- Cr-Pt-In compound CrPt2In in P4/mmm, no. 123, +2.4% biaxial strain in the (001) plane: r²SCAN (remark: doubtful) energy relative to the unstrained cell 9.047 meV/atom
- Ca2ScAuS6 (calcium scandium gold sulfide) in Fm-3m, no. 225, on the lattice of Ba2ScAuS6: HSE06 density of states within about 0.2 eV of the Fermi level 0.298 states/eV per atom
- BC8 elemental silicon: PET-OMAD-S (machine-learned potential) volume 18 Å³/atom; vs experimental value: volume 18.26 Å³/atom (diffraction)
- Cd10SSeTe8 in C2/m, no. 12: PBEsol volume 26 Å³/atom
- C5H5BrClN in Pca2_1, no. 29, at 1 GPa: LDA mean electron mass 2.85 m_e
- Fe-Pd-Pt-Ni compound Fe2Pd3Pt2Ni in Amm2, no. 38, -3% uniaxial strain along [010]: PBEsol lattice constant a 2.685 Å, lattice constant b 5.212 Å, lattice constant c 15.27 Å, density 13.68 g/cm³, mean distance to the nearest neighbour 2.555 Å, shortest distance from Fe to its first shell of neighbours 2.490 Å
- Mg2Cd3ZnSe6 (magnesium cadmium zinc selenide) in P2/m, no. 10: SevenNet-0 (machine-learned potential) bulk modulus 31 GPa
- PrSeCl in P4/nmm, no. 129: LC-ωPBE net moment 0.7 μB/atom
- Cd2InSbO6 in R3, no. 146: r²SCAN (remark: doubtful: two programs disagree under PBEsol) theoretical band gap 1.4 eV
- ZnSn3O4 (zinc tin oxide) in I4mm, no. 107: rVV10 theoretical band gap 1.4 eV
- C6N6O3 in P21/c: r²SCAN+D3(BJ) volume 13 Å³/atom; vs experimental value: volume 13.90 Å³/atom (293 K, diffraction)
- Pb5CdTe6 (lead cadmium telluride) in P-3m1, no. 164, at 2 GPa: PET-MAD-S 1.6 (machine-learned potential) volume 32 Å³/atom
- palladium monoselenide in P6_3mc, no. 186: r²SCAN+rVV10 volume 21 Å³/atom; vs experimental value: PdSe (P42/mbc): volume 19.50 Å³/atom (153 K, diffraction)
- Ca2N2Br in C2/c, no. 15, -1% biaxial strain in the (010) plane: PBEsol volume 17 Å³/atom
- Zr-Co-Ga compound Zr4CoGa in P4/mcc, no. 124: PET-OMat-S (machine-learned potential) energy of formation -0.4 eV/atom
- NaAlSe2 (sodium aluminum selenide) in I-42d, no. 122, -1.6% uniaxial strain along [110]: HSE06 lattice constant a 6.544 Å, lattice constant c 9.871 Å, density 3.268 g/cm³, mean distance to the nearest neighbour 2.514 Å, shortest distance from Na to its first shell of neighbours 2.890 Å, longest distance from Na to its first shell of neighbours 2.898 Å